Computed values

formula & space group & case & method & mean atomic volume [Å³ per atom] & experiment \\
\hline
LiZn$_3$In$_5$Te$_2$Se$_9$ & #5 & - & r²SCAN+rVV10 & 27.6 & - \\
Cu(NO3)2 & I41/a & - & r²SCAN+U+rVV10 & 14.6 & Cu(NO3)2 (Pmn21): volume = 12.92 Å³/atom (diffraction) \\
Te2S3O13 & C2 & - & r²SCAN+rVV10 & 14.4 & - \\
AcSc$_{11}$Te$_{12}$ & #12 & spin-unpolarized & r²SCAN+rVV10 & 26.3 & - \\
Sr$_3$Nb$_6$F$_{20}$ & #164 & - & r²SCAN & 16.1 & - \\
Sr$_5$O$_2$(AsO$_3$)(AsO$_4$) & #1 & - & HSEsol & 16.6 & - \\
NaRh3GeO8 & R-3m & - & r²SCAN & 13.0 & - \\
beta-Mn2V2O7 & C2/m & - & r²SCAN+U & 12.7 & volume = 12.85 Å³/atom (diffraction) \\
K$_3$NaGe$_4$O$_6$ & #146 & - & r²SCAN & 17.6 & - \\
Ga$_3$Al$_4$SbAs$_4$P$_2$ & #44 & - & r²SCAN & 22.9 & - \\
La$_3$Bi$_5$Sc$_7$IrO$_{24}$ & #1 & - & r²SCAN & 13.1 & - \\
Mn3Ga2O8 & C2/m & - & HSE06 & 10.8 & - \\
Rb$_3$As$_2$Br$_9$ & #164 & - & r²SCAN+rVV10 & 32.2 & - \\
CaSb$_6$O$_4$(PO$_4$)$_4$ & #2 & - & r²SCAN & 13.8 & - \\
Al2(CN2)3 & R-3c & - & HSE06 & 10.7 & - \\
Nb$_{11}$Pd & #123 & - & r²SCAN & 17.7 & - \\
Ba2MgO2F2 & I4/mmm & - & r²SCAN & 17.4 & - \\
Lu$_3$C$_2$ & #12 & - & r²SCAN & 18.4 & - \\
Zr$_3$Co$_4$Al$_8$ & #225 & - & r²SCAN & 14.6 & - \\
NaLi$_3$B$_4$C$_4$ & #164 & - & HSE06+D3 & 7.7 & - \\
Er8Os5Cu3 & P4/mmm & - & r²SCAN & 19.1 & - \\
La6(NH2)2As5 & C2/m & - & r²SCAN+D4 & 22.1 & - \\
Co3Al4 & R-3m & - & r²SCAN & 12.7 & - \\
Ti4GeN2 & Cmcm & - & r²SCAN & 12.3 & - \\
PdGe15O32 & C2 & - & r²SCANh & 9.1 & - \\
Li4BiInO6 & P2/c & - & r²SCAN & 10.3 & - \\
ZrTiSi & I4/mmm & - & r²SCAN & 17.7 & - \\
Ag$_6$Mn$_5$PoF$_{36}$ & #1 & - & r²SCAN+U & 13.2 & - \\
Mo$_4$PtGaN$_2$ & #10 & - & r²SCAN & 12.7 & - \\
CsAgZn$_{12}$Al$_2$ & #38 & - & r²SCAN+rVV10 & 18.2 & - \\
CuGe16F31 & P1 & - & r²SCAN+D4 & 15.9 & - \\
Cu$_4$Pd$_{12}$S$_7$ & #217 & - & r²SCAN & 15.5 & - \\